| Compound | Symmetry | Method | Volume [Å³ per atom] | expt. |
|---|---|---|---|---|
| Ti8ON7 | No. 225 | r2SCAN | 9.5 | - |
| zirconium disulfide | No. 164 | HSE06+D3 | 21.4 | - |
| Rb16CuHg7F32 (rubidium copper mercury fluoride) | No. 47 | r2SCAN0 | 19.8 | - |
| Y2O3 | R-3 | r2SCAN | 15.0 | Y2O3 (Ia-3): volume 14.90 Å³/atom (295 K, diffraction) |